{"compound": "Mg2HfO4", "space_group": "C2/m", "method": "PET-OMat-S+D3(BJ) (machine-learned potential)", "atomic volume [A^3/atom]": 12.8}
{"compound": "wurtzite boron monophosphide", "method": "TM", "atomic volume [A^3/atom]": 11.5, "observed": "BP (F-43m): volume 11.77 Å³/atom (diffraction)"}
{"compound": "rhombohedral TiV3O6", "space_group": "#146", "method": "r2SCAN+rVV10", "atomic volume [A^3/atom]": 10.1}
{"compound": "AlRuPdIn", "space_group": "F-43m", "method": "WC", "atomic volume [A^3/atom]": 15.4}
{"compound": "tetragonal K2PdCl4 (potassium palladium(II) chloride)", "space_group": "#123", "method": "LAK", "atomic volume [A^3/atom]": 28.7, "observed": "volume 28.77 Å³/atom (diffraction)"}
{"compound": "rock-salt zirconium(IV) carbide", "space_group": "#225", "method": "HISS+SOC", "atomic volume [A^3/atom]": 12.9, "observed": "volume 12.98 Å³/atom (298 K, diffraction)"}
{"compound": "chalcopyrite zinc tin nitride", "system": "+1% uniaxial strain along [001]", "method": "r2SCAN", "atomic volume [A^3/atom]": 13.5}
{"compound": "Hf2SnS6", "space_group": "P-3m1", "method": "PET-MAD-S 1.6+D3(BJ) (machine-learned potential)", "atomic volume [A^3/atom]": 22.6}
{"compound": "tetragonal Mg2BeN2", "space_group": "#139", "method": "revTPSS", "atomic volume [A^3/atom]": 10.7}
{"compound": "trigonal GaSbTeO6", "space_group": "#149", "method": "r2SCAN", "atomic volume [A^3/atom]": 15.3}
{"compound": "monoclinic Al4NPAs2", "space_group": "#6", "method": "GFN1-xTB (tight binding)", "atomic volume [A^3/atom]": 18.9}
{"compound": "monoclinic Co2Fe", "space_group": "#15", "system": "+2.4% uniaxial strain along [010]", "method": "EAM (force field)", "atomic volume [A^3/atom]": 11.3}
{"compound": "CoN", "space_group": "F-43m", "system": "at 6 GPa", "method": "r2SCAN", "atomic volume [A^3/atom]": 9.2}
{"compound": "Ge3Si", "space_group": "P3m1", "method": "PET-OMAD-S (machine-learned potential)", "atomic volume [A^3/atom]": 22.0}
{"compound": "SrCa2P2", "space_group": "P-3m1", "method": "PBE0", "atomic volume [A^3/atom]": 28.6}
{"compound": "monoclinic ordered BaGa2Te0.5Se3.5", "space_group": "#6", "method": "PET-OMat-S (machine-learned potential)", "atomic volume [A^3/atom]": 31.2}
{"compound": "Mg4ZnO5", "space_group": "I4/mmm", "method": "rigid-ion Morse (force field)", "atomic volume [A^3/atom]": 9.4}
{"compound": "TaRu3", "space_group": "P63/mmc", "method": "r2SCAN", "atomic volume [A^3/atom]": 14.5}
{"compound": "orthorhombic CuIn2Sn2", "space_group": "#42", "method": "r2SCAN", "remark": "doubtful: it relaxed to a cell whose proportions differ from the given one's by over 8%", "atomic volume [A^3/atom]": 23.5}
{"compound": "MnGe", "space_group": "P213", "system": "at 15 GPa", "method": "HSE06", "remark": "doubtful", "atomic volume [A^3/atom]": 13.4}
{"compound": "rhombohedral V2CuC", "space_group": "#160", "method": "PBEsol", "atomic volume [A^3/atom]": 11.2}
{"compound": "rhombohedral B2PSb", "space_group": "#160", "system": "+1.5% biaxial strain in the (11-20) plane", "method": "PET-OMat-S (machine-learned potential)", "atomic volume [A^3/atom]": 15.4}
{"compound": "rhombohedral KLuIn2Br6", "space_group": "#146", "method": "HSE06", "atomic volume [A^3/atom]": 38.9}
{"compound": "AlBN2", "space_group": "Pmc21", "method": "r2SCAN", "atomic volume [A^3/atom]": 8.0}
{"compound": "rhombohedral HfPd2Te6", "space_group": "#148", "method": "LDA", "atomic volume [A^3/atom]": 25.2}
{"compound": "rhombohedral SrPdBr6", "space_group": "#166", "method": "rev-vdW-DF2", "atomic volume [A^3/atom]": 32.3}
{"compound": "Pt3Rh", "space_group": "Pm-3m", "method": "HSE12", "atomic volume [A^3/atom]": 14.7}
{"compound": "tetragonal Zr4AuAg", "space_group": "#123", "method": "rMS-RPBEl", "atomic volume [A^3/atom]": 21.2}
{"compound": "KLaIn2I5Cl", "space_group": "P1", "method": "PBEsol", "atomic volume [A^3/atom]": 44.1}
{"compound": "cubic RhNiCuSn", "space_group": "#216", "method": "r2SCAN", "atomic volume [A^3/atom]": 13.9}
{"compound": "Ca3AuN", "space_group": "Pm-3m", "method": "optB88-vdW", "atomic volume [A^3/atom]": 22.3, "observed": "volume 22.42 Å³/atom (diffraction)"}
{"compound": "CuAg3Si2Se6", "space_group": "P1", "system": "at 1 GPa", "method": "LDA", "atomic volume [A^3/atom]": 22.1}